1. U2AsN2 [P-3m1]: r²SCAN G-modulus 78 GPa, Young modulus 196 GPa
2. thortveitite-type Mn2P2O7 [C2/m]: r2SCAN+U V/N 12 Å^3/atom; vs experiment: volume 11.45 Å³/atom (diffraction)
3. TbCrSe3 [Pnma]: r2SCAN+rVV10 (remark: 4f moments left out) maximum magnetic moment on an individual atom 2.85 Bohr magnetons, μ_0M_s 0.00 T, energy change from FM to the most stable non-FM ordering -26 meV per magnetic atom
4. BaCaSi [Pnma]: HSE total magnetic moment per atom 0.0 Bohr magnetons per atom
5. CuMg2InSe4 [I-42m]: r²SCAN total magnetic moment per atom 0.0 Bohr magnetons per atom
6. triclinic Sr2V2O7: r2SCAN+U V/N 15 Å^3/atom; vs experiment: Sr2V2O7 (P41): volume 14.50 Å³/atom (diffraction)
7. K2NaCl3 [P-3m1]: r2SCAN+rVV10 total magnetic moment per atom 0.0 Bohr magnetons per atom
8. FeRh2Cd [P4/mmm]: PBEsol+DMFT at 600 K with a fixed double counting DMFT magnetic-ion character of the band-edge states (lesser of the two edge values, 0 if there is no gap or a broad band defines it) 0.00 %
9. MnF3 [C2/c]: r2SCAN+U total magnetic moment per atom 1.0 Bohr magnetons per atom
10. Ga4SnSb2Te [I-42m]: r2SCAN+rVV10 crystal density 5.51 g cm⁻³, decomposition energy ΔEd (compound minus competing phases) 21 meV atom⁻¹, energy of cohesion 3.15 eV atom⁻¹
11. Y2Co7B3 [P6/mmm]: r²SCAN ΔEf -0.3 eV atom⁻¹
12. fluorite-type PtGa2: r²SCAN ΔEf -0.6 eV atom⁻¹